Computed values

Stillinger-Weber (force field) run on CdZn₂SSe₂ (Cm) finished: volume = 23 Å³ per atom
PET-OMAD-S (machine-learned potential) run on ZrBi (P4/nmm) finished: volume = 24 Å³ per atom [observed: ZrBi (Cmcm): volume = 24.80 Å³/atom (293 K, diffraction)]
HSE06 hybrid DFT run on Ca₂Ru₂BC (P4mm) finished: volume = 20 Å³ per atom
HSE06 hybrid DFT run on Cu₂SiSSe₂ (Cmc2₁) finished: volume = 20 Å³ per atom
HSE12s run on La₂Ir₂ZnPd (C2/m) finished: volume = 19 Å³ per atom
DFT (PBEsol) run on Sc₃HfC₂Sb₂ (P3m1) finished: volume = 17 Å³ per atom
PET-OMat-S (machine-learned potential) run on PtCoRh4Al6 (Amm2) finished: volume = 13 Å³ per atom
r2SCAN+D3(BJ) run on KInBr3 (R3) finished: volume = 35 Å³ per atom
r2SCAN+D3(BJ) run on TaHf₂S₄Te₂ (Cm) finished: volume = 24 Å³ per atom
PET-MAD-S 1.6 (machine-learned potential) run on BaLa₂Zn₃ (P4/mmm) finished: volume = 28 Å³ per atom
DFT (PBEsol) run on Ba₂SrV₂O₈ (R3̄m) finished: volume = 15 Å³ per atom
r2SCAN meta-GGA run on ordered SrSe₀.₇₅Te₀.₂₅ (Pmmm) finished: volume = 33 Å³ per atom
PET-OMat-S (machine-learned potential) run on CaAg₄P₂ (P4₂/mnm) finished: volume = 19 Å³ per atom
MACE-MPA-0 (machine-learned potential) run on RuPdP (F4̄3m) finished: volume = 15 Å³ per atom
DFT (PBEsol) run on ZrTi₆SnSi₃ (R3m) finished: volume = 16 Å³ per atom
PET-OMAD-S (machine-learned potential) run on MgCdHg3Te5 (Imm2) finished: volume = 34 Å³ per atom
SevenNet-l3i5 (machine-learned potential) run on RbCu₂I₃ (Pnma) finished: volume = 36 Å³ per atom
r2SCAN meta-GGA run on MgCuP (P6₃mc) finished: volume = 15 Å³ per atom
r2SCAN meta-GGA run on Ti₆SiC₂ (P6̄) finished: volume = 13 Å³ per atom
DFT (PBEsol) run on ordered Sc₂Zn₃Si₀.₅Ge₀.₅ (Fmm2) finished: volume = 17 Å³ per atom
r2SCAN+SOC run on ZrW4Mo5 (P4/mmm) finished: volume = 16 Å³ per atom
MACE-MPA-0 (machine-learned potential) run on ordered Si₁.₅Ge₀.₅C₃ (Cm) finished: volume = 10 Å³ per atom
PET-OMAD-S (machine-learned potential) run on Au₇In₆Sb₂ (P3̄m1) finished: volume = 23 Å³ per atom
LAK run on MgO (Fm-3m) finished: volume = 9 Å³ per atom [observed: volume = 9.44 Å³/atom (diffraction)]
SevenNet-l3i5 (machine-learned potential) run on Sc₂SbAsO₈ (P1̄) finished: volume = 11 Å³ per atom
DFT (PBEsol) run on ordered AgGe₀.₅Si₀.₅S₂ (Pmn2₁) finished: volume = 21 Å³ per atom
MACE-MPA-0 (machine-learned potential) run on MgCdZnSe₃ (P6₃mc) finished: volume = 27 Å³ per atom
r2SCAN meta-GGA run on Cd2Hg4Se5S (P1) finished: volume = 29 Å³ per atom
HSE06 hybrid DFT run on KTlI₂ (C2/m) finished: volume = 46 Å³ per atom
r2SCAN+rVV10 run on Ca₂MnBr₆ (C2/m) finished: volume = 30 Å³ per atom
DFT (PBEsol) run on V₄AuCuC₂ (P6̄m2) finished: volume = 12 Å³ per atom
HSE06 hybrid DFT run on Sr₃CoC₃N₃ (P6₃/m) finished: volume = 18 Å³ per atom